Simulation summary

Compound  Space group  System  observed  Method  Result
cubic LiZrRuAs  No. 216  -  -  r²SCAN  density ρ 7.629 g/cc; ⟨dNN⟩ 2.686 Å; lattice parameter along the a axis 6.203 Å; avg. NN distance at the As site (8 neighbors) 2.686 Å
orthorhombic Tl2PdF3Br  No. 38  -  -  r2SCAN0  cell volume per atom 22.3 Å^3/atom
CsAlC2O6  R-3  -  -  PET-OMat-S (machine-learned potential)  cell volume per atom 13.5 Å^3/atom
L10 iron platinum  -  ε_[100] = +2%, uniaxial  unstrained FePt (P4/mmm): net moment = 1.7 μB/atom  r2SCAN+rVV10  net spin moment 1.79 μB per atom